Task: estimate the r2SCAN+D3(BJ) result for CuSn3O4 (P4mm, no. 99) (+1.6% biaxial (001) strain at constant perpendicular cell length).
Answer: density of states within about 0.2 eV of the Fermi level 0.209 states/eV per atom, energy relative to the unstrained cell 5.448 meV/atom and mean in-plane stress, positive in tension 3.550 GPa

Q: What does DFT-PBE give for a sheet of WNCl?
A: The density of states within about 0.2 eV of the Fermi level is 0.494 states/eV per atom.

Task: estimate the DFT-PBE result for a sheet of SnMgO2 (+1% biaxial strain in its plane).
Answer: ionization potential 5.0 eV

Task: estimate the DFT-PBEsol result for PdNiSn2 (Pmc21) (-1.5% uniaxial strain along [010]).
Answer: density of states within about 0.2 eV of the Fermi level 0.278 states/eV per atom and uniaxial stress, positive in tension -0.591 GPa

Task: estimate the PBE+D3 result for delafossite AgAlO2 (R-3m) (-2.4% uniaxial strain along [0001]).
Answer: theoretical band gap 1.8 eV
Experimentally, unstrained AgAlO2 (R-3m) has an optical gap of 3.6 eV (powder, diffuse reflectance).

Task: estimate the DFT-r2SCAN result for AlInN2 (Cm, no. 8) ((001) biaxial strain, ε = +0.75%).
Answer: lowest optical phonon at the zone centre (negative if imaginary) 98.07 cm⁻¹, mean electronic relative permittivity 5.589 and long-wavelength refractive index (mean over directions) 2.364

Task: estimate the r2SCAN+rVV10 result for Hf2NbCN2 (Imm2, no. 44) (remark: doubtful: it includes the strain energy of another functional's geometry).
Answer: formation energy -1.6 eV/atom

Task: estimate the DFT-PBEsol result for spinel cadmium aluminum oxide (Fd-3m, no. 227) (+1.6% strain applied along the [001] axis).
Answer: static dielectric constant 10

Task: estimate the DFT-PBEsol result for Nb5B6 (Cmmm).
Answer: density of states within about 0.4 eV of the Fermi level 0.278 states/eV per atom

Q: What does DFT-PBE give for potassium metaniobate (Amm2, no. 38) (remark: without LO-TO splitting)?
A: The highest zone-center phonon is 605 cm-1.
Experimentally, KNbO3 (Amm2) has a highest zone-centre phonon of 602 cm⁻¹ (orthorhombic perovskite, ceramic, 300 K, Raman scattering).

Q: What does DFT-PBE give for Pd2RuNiGe2 (P-6m2, no. 187) (remark: doubtful: it includes the strain energy of another functional's geometry)?
A: The formation energy is -0.2 eV/atom.

Task: estimate the revPBE result for Na2NbBiO6 (R-3).
Answer: electron effective mass 0.62 m_e